First-principles data

Crystal & Symmetry & System & Theory & Remark & Result & experiment \\
\hline
hexagonal TiWCAs & P-6m2 & - & optB88-vdW & - & electronic density of states near the Fermi level (within about 0.2 eV) 0.428 states/eV per atom & - \\
Mg4InGaAs2N8 & Pm & on the lattice of Mg4InGaSb2N8 & HSE06 hybrid DFT & - & computed E_g^dir 2.717 eV & - \\
orthorhombic Lu2Sc2S4Br3Cl & Fmm2 & - & rVV10 & - & formation enthalpy -2.1 eV atom⁻¹ & - \\
tetragonal TaAu & P4/nmm & fixed TaPt cell & DFT (PBEsol) & - & electronic density of states near the Fermi level (within about 0.2 eV) 0.915 states/eV per atom; average v_F 3.010 10⁵ m/s & - \\
monoclinic Sb2SSe2 & C2/m & - & DFT-LDA & - & average volume per atom 25 Å³ per atom & - \\
orthorhombic tin disulfide & Ibam & - & DD-r2SCANH & - & computed E_g^dir 3.748 eV & SnS2 (CdI2 type (C6), P-3m1): smallest direct gap 2.88 eV (direct transition, optical absorption) \\
orthorhombic RbAg2F3 & Immm & - & r2SCAN-L & - & directionally averaged hole effective mass (harmonic mean) 2.104 m₀ & - \\
Zr4N3 & I4/mmm & - & r2SCAN meta-GGA & - & average volume per atom 14 Å³ per atom & - \\
HfTiO4 & I41md & +2.4% uniaxial strain along [001] & HSE06 hybrid DFT & without LO-TO splitting & top zone-centre optical mode 819 cm-1 & - \\
L12 MnPt3 & Pm-3m & (110) in-plane biaxial strain of -1.6% & DFT (PBEsol) & without LO-TO splitting & top zone-centre optical mode 225 cm-1 & - \\
rhombohedral NaSbTe2 & R-3m & - & PBEsol+D3 & - & computed E_g^dir 1.042 eV & NaSbTe2 (alloy, Fm-3m): band gap 0.47 eV \\
orthorhombic silver aluminum telluride & Pmn2_1 & under biaxial strain of +1.6% in the (100) plane, other dimensions fixed & DFT (PBEsol) & - & electronic density of states near the Fermi level (within about 0.2 eV) 0.028 states/eV per atom; E_strained − E_unstrained 4.819 meV per atom; ⟨σ_∥⟩ (tension positive) 1.548 GPa & - \\
trigonal Mg2LaAs2 & P-3m1 & - & SOGGA & - & electronic density of states near the Fermi level (within about 0.2 eV) 0.367 states/eV per atom & - \\
monoclinic AgBi3O6 & P2/m & - & DFT (PBEsol) & - & formation enthalpy -1.0 eV atom⁻¹ & - \\
Cd3Se2Te & P3m1 & -1.5% biaxial strain in the (0001) plane & r2SCAN meta-GGA & - & lowest ω_opt(Γ) (< 0 if imaginary) 18.57 cm-1 & - \\
orthorhombic Na2CuSiS2Se2 & Fmm2 & - & HSE06 hybrid DFT & - & lowest ω_opt(Γ) (< 0 if imaginary) 68.58 cm-1 & - \\
tetragonal Sn4Se5 & I4/m & - & HSE06 hybrid DFT & - & electronic density of states near the Fermi level (within about 0.2 eV) 0.404 states/eV per atom; Voigt–Reuss–Hill shear modulus 17.09 GPa; VRH Young's modulus 45.37 GPa; elastic tensor component C11 78.24 GPa; elastic tensor component C12 28.31 GPa; elastic tensor component C13 24.72 GPa & - \\
orthorhombic Mg2Rh3In & Cmmm & -2.25% uniaxial deformation along [100] & HSE12s & - & lowest ω_opt(Γ) (< 0 if imaginary) 98.57 cm-1 & - \\
HfRuN & P4/nmm & - & DFT (PBEsol) & - & in-plane ρ_0 × λ (⊥ c) 7.531 10⁻¹⁶ Ω m²; ρλ figure of merit for c-axis transport 49.50 10⁻¹⁶ Ω m²; ν_VRH 0.266; speed of sound (longitudinal, polycrystalline) 6.089 km s⁻¹; transverse sound velocity v_t of the polycrystalline aggregate 3.440 km s⁻¹; θ_D^el 493.0 K & - \\
trigonal GeSi2 & P3m1 & -2.4% uniaxial deformation along [0001] & Tersoff (force field) & - & E_strained − E_unstrained 6.312 meV per atom; axial stress under uniaxial loading (tensile positive) -4.038 GPa & - \\
tetragonal Cs2CaBr2I2 & I4/mmm & - & DFT-LDA & doubtful & directionally averaged hole effective mass (harmonic mean) 1.702 m₀ & - \\
tetragonal ScPt2In & P4/mmm & - & DFT-LDA & - & electronic density of states near the Fermi level (within about 0.2 eV) 0.464 states/eV per atom; average v_F 5.327 10⁵ m/s & - \\
hexagonal scandium nitride & P-6m2 & - & r2SCAN meta-GGA & - & formation enthalpy -1.7 eV atom⁻¹ & ScN (Fm-3m): formation enthalpy -313.8 kJ/mol, or -1.626 eV/atom (298.15 K) \\
Pb2MgSSe2 & Imm2 & - & DFT (PBEsol) & without LO-TO splitting & top zone-centre optical mode 218 cm-1 & - \\